Calculated properties

Y2O2(SeO3) (P21/m) by r2SCAN+rVV10 => net magnetic moment μ 0.00 μ_B/atom
hexagonal La2Tl (P63/mmc) by PBE => E_f -0.29 eV atom⁻¹
CsRhP (P4/nmm) by vdW-DF3-opt2 => E_f -0.65 eV atom⁻¹
tetragonal MgNaSb (P4/nmm) by r2SCAN+rVV10 => E_f -0.64 eV atom⁻¹
hexagonal delafossite copper scandium oxide by PBEsol => average volume per atom 12.5 Å³/atom [experiment: volume 12.77 Å³/atom (50 K, diffraction)]
orthorhombic CaIr3P2 (Imma) by r²SCAN => crystal density 11.82 g/cm³, cohesive energy 5.76 eV atom⁻¹, D(E_F) 0.356 per eV per atom
tetragonal BaH2Pd(112) surface (P4/mmm) by r²SCAN => surface energy 0.50 J m-2
BCl3, 200 °C by B3LYP-D3(BJ) => ΔE of reaction on oxide -0.72 eV